Computed values

Formula & Symmetry & System & Theory & Remark & Highest zone-center phonon [cm-1] & experimental value \\
\hline
C$_{10}$H$_6$I$_6$N$_2$O$_2$ & P-1 & - & rVV10 & without LO-TO splitting & 3354 & - \\
Y$_3$ScGeBiS$_2$ & Pm & - & HSE06 hybrid DFT & without LO-TO splitting & 279 & - \\
C3H6N8O & P21/c & - & r2SCAN+D3(BJ) & without LO-TO splitting & 3419 & - \\
InB$_5$AsSb$_5$ & P3m1 & - & SevenNet-l3i5 (machine-learned potential) & without LO-TO splitting & 631 & - \\
TiBi2ScO6 & R3 & - & MACE-MPA-0 (machine-learned potential) & doubtful: it relaxed to a cell whose proportions differ from the given one's by over 8%; without LO-TO splitting & 558 & - \\
Mn$_3$Co$_4$Ga & P4/mmm & - & SevenNet-l3i5 (machine-learned potential) & without LO-TO splitting & 250 & - \\
Ta$_2$NbGe$_2$ & P4/mbm & - & MACE-MPA-0 (machine-learned potential) & without LO-TO splitting & 250 & - \\
Sr$_2$ZnO$_3$ & P-3m1 & - & rigid-ion Morse (force field) & without LO-TO splitting & 556 & - \\
rock-salt ScP & Fm-3m & - & GGA-PBEsol & without LO-TO splitting & 323 & - \\
TiNbS & P4/nmm & - & GFN1-xTB (tight binding) & doubtful: it relaxed to a cell whose proportions differ from the given one's by over 8%; without LO-TO splitting & 350 & - \\
zinc-blende BeO & - & - & GGA-PBEsol & without LO-TO splitting & 719 & BeO (bromellite, P63mc): highest zone-centre phonon = 1097 cm⁻¹ (Raman) \\
CaNi$_2$Al & P4/mmm & - & HSE06 hybrid DFT & without LO-TO splitting & 275 & - \\
PtAl$_5$ & P-3m1 & - & MACE-MPA-0 (machine-learned potential) & without LO-TO splitting & 303 & - \\
Sr2AuO2I & R-3m & - & MACE-MPA-0 (machine-learned potential) & without LO-TO splitting & 507 & - \\
MoB$_4$ & Immm & - & GGA-PBEsol & without LO-TO splitting & 880 & - \\
MgGeO3 & Pbca & - & rigid-ion Morse (force field) & without LO-TO splitting & 1030 & highest zone-centre phonon = 903 cm⁻¹ (powder, micro-Raman spectroscopy) \\
IrCo3Ni2 & Amm2 & - & GGA-PBEsol & without LO-TO splitting & 294 & - \\
CoIrNiAl & Pmmm & - & GGA-PBEsol & without LO-TO splitting & 342 & - \\
HfAuGa & P-62m & - & HSE06 hybrid DFT & without LO-TO splitting & 178 & - \\
C8H7NO2 & P21 & at 0.5 GPa & rVV10 & without LO-TO splitting & 3294 & - \\
Rb2Na2Au2SbP & Pm & - & PET-MAD-S 1.6+D3(BJ) (machine-learned potential) & without LO-TO splitting & 318 & - \\
As$_2$Sb$_2$Te$_3$ & R-3m & - & rVV10 & without LO-TO splitting & 194 & - \\
Pb2SnSeTe2 & Immm & - & PET-OMat-S (machine-learned potential) & without LO-TO splitting & 116 & - \\
Mo2S2SeTe & P3m1 & - & DFT-LDA & without LO-TO splitting & 438 & - \\
Co$_2$TiSi$_2$ & I4/mmm & - & HSE06 hybrid DFT & without LO-TO splitting & 566 & - \\
Zr$_2$W$_3$TiC$_6$ & P4mm & - & PET-OMat-S (machine-learned potential) & without LO-TO splitting & 682 & - \\
Ag$_3$GaTe$_4$ & I-42m & - & GGA-PBEsol & without LO-TO splitting & 196 & - \\
SnPb$_4$S$_3$Se$_2$ & I4/mmm & - & GGA-PBEsol & without LO-TO splitting & 209 & - \\
Hf$_3$Fe$_4$Al & R-3m & - & GGA-PBEsol & without LO-TO splitting & 298 & - \\
C$_2$H$_8$IN & C2/m & - & HSE06+D3(BJ) & without LO-TO splitting & 3177 & - \\
ScBi$_2$Sb & Cmc2$_1$ & - & HSE06 hybrid DFT & without LO-TO splitting & 210 & - \\
AlGa$_3$S$_4$Cl$_4$ & Cm & - & PET-OMAD-S+D3(BJ) (machine-learned potential) & without LO-TO splitting & 537 & - \\